DFT-r2SCAN run on ordered Hf0.75Ti0.25B (Cmmm, orthorhombic), pressure: 9 GPa finished: atomic volume = 13 A^3/atom
DFT (LDA) run on SnGeS2 (P4/mmm) finished: atomic volume = 21 A^3/atom
DFT-PBE run on Bi2AsPO8 (C2) finished: atomic volume = 15 A^3/atom
DFT-PBEsol run on PtNi7Ge2Si6 (Pm, monoclinic), (010) in-plane biaxial strain of -1.2% finished: atomic volume = 12 A^3/atom
DFT-PBE run on Pb4HgSnSe6 (P-3m1, trigonal) finished: atomic volume = 29 A^3/atom
DFT-PBE run on BaGe (P63/mmc, hexagonal), initially NiAs-type finished: atomic volume = 38 A^3/atom; vs observed: BaGe (Cmcm): volume 32.45 Å³/atom (diffraction)
DFT-PBEsol run on CoCu2Al6 (P-3m1, trigonal) finished: atomic volume = 15 A^3/atom
PET-OMAD-S+D3(BJ) (machine-learned potential) run on In2SeS (P-3m1) finished: atomic volume = 26 A^3/atom